Computed values

We ran r2SCAN meta-GGA on the (010) surface of TaWBC (Cmcm) (remark: on (010), with the saddle 0.35 eV below the gas) and found that its r2SCAN H<sub>2</sub>O(g) dissociative chemisorption barrier is 0.00 eV.

We ran r2SCAN meta-GGA on Th3As (Pbcm) and found that its formation enthalpy is -0.64 eV per atom.

We ran r2SCAN meta-GGA on orthorhombic CuGa<sub>2</sub>PN<sub>4</sub> (Pmn2<sub>1</sub>) and found that its formation enthalpy is -0.49 eV per atom.

We ran r2SCAN+rVV10 on tetragonal VGaAl<sub>2</sub> (111) (I-4m2) and found that its surface energy is 2.00 J m-2.

We ran r2SCAN meta-GGA on the (112) surface of SnGe4Si5 (I-4) and found that its surface energy is 1.27 J m-2.

We ran r2SCAN meta-GGA on orthorhombic Zr<sub>3</sub>AlGe<sub>2</sub>Si<sub>3</sub> (131) (Cmcm) and found that its surface energy is 1.71 J m-2.

When monoclinic La<sub>3</sub>GaHf<sub>5</sub>Se<sub>3</sub>S<sub>10</sub> (C2/m) is calculated with r2SCAN meta-GGA, the D<sub>calc</sub> is 6.24 g/cm³, the signed distance to the hull of all other phases (positive above) is 38 meV atom⁻¹, the cohesive energy is 5.68 eV per atom and the density of states at the Fermi level is 0.27 per eV per atom.

When tetragonal Pb<sub>3</sub>O<sub>2</sub>(OH)<sub>2</sub> (101) (P-42<sub>1</sub>c) (against: GaAs) is calculated with HSE06, as a correction to r2SCAN+rVV10, the HSE06 ionization potential is 5.23 eV and the HSE06 electron affinity is 1.57 eV.

When trigonal CdAs<sub>2</sub>O<sub>6</sub> (P-31m) (gap: G0W0, wavelength: 589, thickness: 500) is calculated with r2SCAN+rVV10 with independent particles and G0W0's gap, at 589 nm, the n at 589 nm (for ħω < direct E<sub>g</sub>) is 1.88 and the Δn at 589 nm (for hν < direct E<sub>g</sub>) is 0.049.

We ran r2SCANh on triclinic Ca<sub>16</sub>AuTi<sub>15</sub>O<sub>48</sub> (P1) and found that its signed distance to the hull of all other phases (positive above) is 22 meV atom⁻¹.

When trigonal Li<sub>12</sub>Mg<sub>3</sub>Zr<sub>6</sub>N<sub>14</sub> (P-3) is calculated with r2SCAN meta-GGA, the atomic volume is 10.3 A^3/atom.

In the lab, LiYF4 (I41/a) shows a volume of 11.93 Å³/atom (diffraction). We ran r2SCAN meta-GGA on LiYF4 (I41/a) and found that its atomic volume is 11.9 A^3/atom.

We ran r2SCAN+rVV10 on rhombohedral ScInSe<sub>3</sub> (R3m) and found that its magnetic moment is 0.00 μB/atom.

We ran HSE06 hybrid DFT on SrLa2Co2ThO8 (P4/mmm) and found that its formation enthalpy is -2.91 eV per atom.

We ran r2SCAN meta-GGA on a neutral O vacancy (Vac<sub>O</sub>) in monoclinic Ni<sub>2</sub>V<sub>8</sub>O<sub>15</sub> (C2/c) (under oxygen-rich conditions) and found that its formation enthalpy is 4.92 eV.

When monoclinic LiV<sub>4</sub>Zn<sub>3</sub> (C2/m) is calculated with r2SCAN meta-GGA, the compression modulus is 118 GPa.